Simulation summary

(100) LaPtRhGe2 surface (P4/nmm), 4.3 Å thick
functional: BEEF-vdW
calculated band gap: 0.00 eV

(11-20) C40 tantalum digermanide surface, 6.6 Å thick
functional: HSE06
calculated band gap: 0.00 eV
expt.: bulk TaGe2 (C40, P6222): band gap 0 eV (a metal, no gap)

W2NiP3 (C2/m)
functional: PBEsol+DMFT
calculated band gap: 0.00 eV

RhPt2Ni2Al5 (P4/mmm)
functional: HSE06
calculated band gap: 0.00 eV

Be2H3BO5 (P1), sheet, 1 layer
functional: HSE06+D3(BJ)
calculated band gap: 4.67 eV

(110) Sc2NiAl surface (P4/mmm), 4.5 Å thick
functional: HSEsol
calculated band gap: 0.00 eV

(001) V6Mo2Mn surface (C2/m), 18.9 Å thick
functional: PBEsol
calculated band gap: 0.00 eV

W2S2SeTe (Cm), two-dimensional (2D) nanosheet, number of layers: 2
functional: r2SCAN
calculated band gap: 0.89 eV

ScAlN2 (P3m1)
functional: r2SCAN
calculated band gap: 3.45 eV

(0001) Ba3IrC3N3 surface (P63/m), 11.4 Å thick
functional: LDA
calculated band gap: 0.26 eV

(101) BaRh2Ge2 surface (I4/mmm), 3.9 Å thick
functional: HSE06
calculated band gap: 0.00 eV

BaSrBiAt (R3m)
functional: HSE06
calculated band gap: 1.41 eV

CsAlTe2 (C2/c), (100) surface, 11.1 Å film
functional: r2SCAN
calculated band gap: 2.05 eV

(11-20) Mg2Ag3In surface (P-3m1), 4.7 Å thick
functional: HSE06
calculated band gap: 0.00 eV

(010) Pd2PtGe2 surface (Cmc21), 6.8 Å thick
functional: HSE06
calculated band gap: 0.00 eV

strontium pyrotantalate (Sr2Ta2O7) (C2/m)
functional: PBE0
calculated band gap: 6.88 eV
expt.: Sr2Ta2O7 (Cmcm): band gap 4.6 eV

(110) ScPt5Zn4 surface (P4/mmm), 8.2 Å thick
functional: HSEsol
calculated band gap: 0.00 eV

aluminum diboride (AlB2) (P6/mmm), (11-20) face, 6.0 Å thick
functional: WC
calculated band gap: 0.00 eV

rhenium trioxide (ReO3) (P6/mmm), (10-10) face, 9.3 Å thick
functional: HSE06
calculated band gap: 0.00 eV
expt.: bulk ReO3 (phase not stated): band gap 0 eV (metallic, no gap)

(110) MoCoGa surface (I4mm), 13.7 Å thick
functional: HSE06
calculated band gap: 0.00 eV

Sr2CuO2ClI (I4mm)
functional: HSE06
calculated band gap: 0.00 eV

(11-20) ScPt2Zn surface (P63/mmc), 10.6 Å thick
functional: r2SCAN
calculated band gap: 0.00 eV

Pt2Cu3Al2 (R3m)
functional: BEEF-vdW
calculated band gap: 0.00 eV

Sr2CuCrO3S (P4/nmm)
functional: HSE06
calculated band gap: 2.60 eV

TaPdTe5 (Cmcm)
functional: HSE12
calculated band gap: 0.00 eV
expt.: band gap 0 eV (layered orthorhombic, metallic, no gap)

(10-11) Rh4Cu surface (R-3m), 4.6 Å thick
functional: PBEsol
calculated band gap: 0.00 eV

(010) La2Cu2O5 surface (Pbam), 10.4 Å thick
functional: HSE06
calculated band gap: 0.00 eV

AcOBr (P4/nmm), (100) surface, 8.5 Å film
functional: HSE06
calculated band gap: 4.89 eV

(100) Mg2Zn3Se5 surface (I-4m2), 6.1 Å thick
functional: PBEsol
calculated band gap: 1.82 eV

LaYP2 (R-3m)
functional: vdW-DF-C09
calculated band gap: 0.00 eV

(100) Pd2TeSe2S surface (P21), 12.2 Å thick
functional: r2SCAN
calculated band gap: 0.00 eV

ZnAlAsSe (R3m)
functional: HSE12s
calculated band gap: 2.52 eV